Computed values

C<sub>6</sub>H<sub>2</sub>B<sub>2</sub>F<sub>2</sub>Se<sub>4</sub> in P-1, triclinic / rev-vdW-DF2 / formation enthalpy: -0.3 eV per atom
Sr<sub>4</sub>In<sub>2</sub>P in I4<sub>1</sub>/amd, tetragonal / DFT-PBEsol / mean density of states in a window of roughly ±0.4 eV centred on E<sub>F</sub>: 0.614 states/eV per atom
CePt<sub>2</sub>Zn<sub>3</sub> in P6/mmm, hexagonal / DFT-PBEsol / formation enthalpy: -0.6 eV per atom
ordered Mg<sub>0.125</sub>Zn<sub>0.875</sub>O in Cm, monoclinic, (100) in-plane biaxial strain of -1.6% / DFT (r2SCAN) / cell length a: 10.44 angstrom / b-axis length: 6.385 angstrom / lattice constant c: 7.806 angstrom / mass per unit volume: 5.403 g/cc / mean NN distance: 1.962 angstrom / shortest O nearest-neighbour distance: 1.948 angstrom
BeMg<sub>2</sub>SeTe<sub>2</sub> in Imm2, orthorhombic / hybrid DFT (HSE06) / cell volume per atom: 27 A^3/atom
TiCoCu in I4mm, +0.8% biaxial strain in the (001) plane / EAM (force field) (remark: doubtful: it relaxed to a cell whose proportions differ from the given one's by over 8%) / cell volume per atom: 13 A^3/atom
W<sub>3</sub>ZrS<sub>7</sub>Te in P3m1, trigonal / rev-vdW-DF2 / cell volume per atom: 20 A^3/atom
brownmillerite Sr2In2O5 in Ima2, +0.8% biaxial strain in the (100) plane / DFT (r2SCAN) / cell length a: 15.76 angstrom / b-axis length: 6.128 angstrom / lattice constant c: 5.893 angstrom / mass per unit volume: 5.658 g/cc / mean NN distance: 2.175 angstrom / shortest In nearest-neighbour distance: 2.031 angstrom [measured: Sr2In2O5 (Ima2): a = 15.84, b = 6.049, c = 5.81 Å (diffraction, on the paper's own axes)]
AgGaSeSO<sub>8</sub> in C2/m, monoclinic, C2/m atomic arrangement with 100% mixed pairs / DFT (r2SCAN) / onset energy of strong light absorption (abs. coeff. 10/μm): 5.256 eV / reflectivity at 589 nm: 8.700 % / n(589 nm): 1.837 / optical constant k at λ = 589 nm: 0.000 / n(193 nm): 2.021 / optical constant k at λ = 193 nm: 0.365
U<sub>2</sub>PN<sub>2</sub> in P-3m1, trigonal / DFT-PBEsol (remark: doubtful: the cells may be in different spin or electronic states, so their differences needn't come from the stated change) / VRH shear modulus G: 95.70 GPa / isotropic Young's modulus in the Voigt–Reuss–Hill (VRH) scheme: 238.9 GPa / elastic tensor component C<sub>11</sub>: 278.2 GPa / elastic tensor component C<sub>12</sub>: 116.7 GPa / elastic tensor component C<sub>13</sub>: 87.24 GPa / elastic tensor component C<sub>33</sub>: 284.3 GPa
AgSnBi in I4mm, tetragonal / DFT (LDA) / mean density of states in a window of roughly ±0.2 eV centred on E<sub>F</sub>: 0.456 states/eV per atom / VRH shear modulus G: 10.35 GPa / isotropic Young's modulus in the Voigt–Reuss–Hill (VRH) scheme: 29.60 GPa / elastic tensor component C<sub>11</sub>: 89.46 GPa / elastic tensor component C<sub>12</sub>: 64.81 GPa / elastic tensor component C<sub>13</sub>: 61.66 GPa
spinel CdGa2O4 in Fd-3m, at 4 GPa / B1WC / computed VBM–CBM gap: 3.3 eV [measured: CdGa2O4 (Fd-3m) at ambient pressure: band gap = 3.5 eV (powder, diffuse reflectance)]